Computed values

Q: What does r2SCAN meta-GGA give for tetragonal ZrHfPt (P4/nmm, #129)?
A: The frequency of the lowest Γ-point optical mode (negative values denote imaginary frequencies) is 69.10 cm-1.

Task: estimate the r2SCAN meta-GGA result for cubic CaAlNi$_{4}$ (F$\bar{4}$3m, #216) (using the CaMgNi$_{4}$ cell parameters).
Answer: frequency of the lowest Γ-point optical mode (negative values denote imaginary frequencies) 124.0 cm-1

Task: estimate the SevenNet-0 (machine-learned potential) result for hexagonal TiAuZn$_{4}$ (P6/mmm, #191).
Answer: frequency of the lowest Γ-point optical mode (negative values denote imaginary frequencies) 60.14 cm-1

Q: What does DFT (PBEsol) give for BaMgHg2Al2 (P-3m1)?
A: The frequency of the lowest Γ-point optical mode (negative values denote imaginary frequencies) is 40.80 cm-1.

Task: estimate the HSE06 hybrid DFT result for Cu2Si (Fm-3m) (on the lattice of Cu2Ge).
Answer: frequency of the lowest Γ-point optical mode (negative values denote imaginary frequencies) 125.5 cm-1

Q: What does DFT (PBEsol) give for tetragonal BSi$_{2}$P (I$\bar{4}$2d, #122) (at a pressure of 12 GPa)?
A: The frequency of the lowest Γ-point optical mode (negative values denote imaginary frequencies) is 179.9 cm-1.

Q: What does DFT-LDA give for Sb2Te2Se (P21/m)?
A: The frequency of the lowest Γ-point optical mode (negative values denote imaginary frequencies) is 31.72 cm-1.

Task: estimate the HISS result for tetragonal MnCo$_{3}$Ga$_{4}$ (P4/mmm, #123) (remark: doubtful).
Answer: frequency of the lowest Γ-point optical mode (negative values denote imaginary frequencies) -103.5 cm-1

Task: estimate the PET-OMAD-S (machine-learned potential) result for InGa2Al3P6 (P-4m2).
Answer: frequency of the lowest Γ-point optical mode (negative values denote imaginary frequencies) 55.95 cm-1, isotropic average of the lattice thermal conductivity tensor at room temperature 26.64 W m-1 K-1, κ$_{lat}$ ⊥ c at room temperature 31.08 W m-1 K-1, κ$_{ph}$ ∥ c at room temperature 17.75 W m-1 K-1 and lattice thermal conductivity (κ$_{xx}$ + κ$_{yy}$ + κ$_{zz}$)/3 at room temperature with one isotope per element 26.94 W m-1 K-1

Q: What does HISS give for tetragonal ordered PbSe$_{0.25}$Te$_{0.75}$ (P4/mmm, #123)?
A: The frequency of the lowest Γ-point optical mode (negative values denote imaginary frequencies) is -56.34 cm-1.

Task: estimate the PET-MAD-S 1.6 (machine-learned potential) result for tetragonal SrPbP (P4/nmm, #129) (at a pressure of 3 GPa).
Answer: frequency of the lowest Γ-point optical mode (negative values denote imaginary frequencies) 28.32 cm-1

Q: What does DFT (PBEsol) give for orthorhombic Zr$_{3}$CN$_{2}$ (Immm, #71)?
A: The frequency of the lowest Γ-point optical mode (negative values denote imaginary frequencies) is 187.2 cm-1, the electron-phonon mass enhancement parameter λ is 0.522 and the electronic mean free path ℓ at room temperature is 7.816 nm.

Q: What does DFT (PBEsol) give for TlO3Cl (R3m)?
A: The frequency of the lowest Γ-point optical mode (negative values denote imaginary frequencies) is 56.55 cm-1.

Task: estimate the DFT (PBEsol) result for BaSrPtO3 (C2/m).
Answer: frequency of the lowest Γ-point optical mode (negative values denote imaginary frequencies) 74.74 cm-1

Task: estimate the HSEsol result for L12 TiPd$_{3}$ (Pm$\bar{3}$m, #221) (biaxially strained by +2% in the (001) plane).
Answer: frequency of the lowest Γ-point optical mode (negative values denote imaginary frequencies) 113.0 cm-1

Task: estimate the r2SCAN+D3(BJ) result for TeBiI (P3m1).
Answer: frequency of the lowest Γ-point optical mode (negative values denote imaginary frequencies) 60.60 cm-1 and κ$_{lat}$ ⊥ c at room temperature 3.016 W m-1 K-1
When it is measured, the thermal conductivity is 0.86 W/(m K) (in the basal plane, 295 K, less the electrons' part).

Q: What does DFT (PBEsol) give for hexagonal ScHf$_{3}$Zr$_{2}$ (P$\bar{6}$2m, #189)?
A: The frequency of the lowest Γ-point optical mode (negative values denote imaginary frequencies) is 94.68 cm-1, the basal-plane resistivity due to electron-phonon scattering at room temperature is 36.65 μΩ·cm, the phonon-limited electrical resistivity ρ$_{c}$ at room temperature is 46.30 μΩ·cm, the electron-phonon mass enhancement parameter λ is 0.347 and the electronic mean free path ℓ at room temperature is 5.582 nm.

Task: estimate the r2SCAN meta-GGA result for rhombohedral YIn$_{3}$O$_{6}$ (R3, #146).
Answer: frequency of the lowest Γ-point optical mode (negative values denote imaginary frequencies) 133.7 cm-1, average ε$_{∞}$ 4.247, n$_{avg}$ (long-wavelength limit, mean over directions) 2.061 and birefringence (n$_{e}$ − n$_{o}$) -0.059

Task: estimate the DFT (PBEsol) result for InGa2P2Sb (Imm2) (-0.75% uniaxial strain along [010]).
Answer: frequency of the lowest Γ-point optical mode (negative values denote imaginary frequencies) 38.18 cm-1

Task: estimate the DFT (PBEsol) result for trigonal Y$_{3}$AsBi$_{2}$ (P$\bar{3}$m1, #164).
Answer: frequency of the lowest Γ-point optical mode (negative values denote imaginary frequencies) 72.88 cm-1

Task: estimate the DFT-LDA result for tetragonal zinc cyanamide (ZnCN$_{2}$) (I$\bar{4}$m2, #119).
Answer: frequency of the lowest Γ-point optical mode (negative values denote imaginary frequencies) 187.3 cm-1, average ε$_{∞}$ 3.792, n$_{avg}$ (long-wavelength limit, mean over directions) 1.947 and birefringence (n$_{e}$ − n$_{o}$) 0.679

Q: What does DFT (PBEsol) give for monoclinic SrGa$_{4}$O$_{7}$ (C2/c, #15) (-0.75% [010] uniaxial strain)?
A: The frequency of the lowest Γ-point optical mode (negative values denote imaginary frequencies) is 71.03 cm-1, the average ε$_{∞}$ is 3.383 and the n$_{avg}$ (long-wavelength limit, mean over directions) is 1.839.

Q: What does r2SCAN+D3(BJ) give for tetragonal AgGaSnO$_{4}$ (I$\bar{4}$, #82) (using the AgScSnO$_{4}$ cell parameters)?
A: The frequency of the lowest Γ-point optical mode (negative values denote imaginary frequencies) is 44.65 cm-1.

Task: estimate the MACE-MPA-0 (machine-learned potential) result for monoclinic CsAgLi$_{2}$Sn$_{2}$S$_{4}$ (Cm, #8).
Answer: frequency of the lowest Γ-point optical mode (negative values denote imaginary frequencies) 27.73 cm-1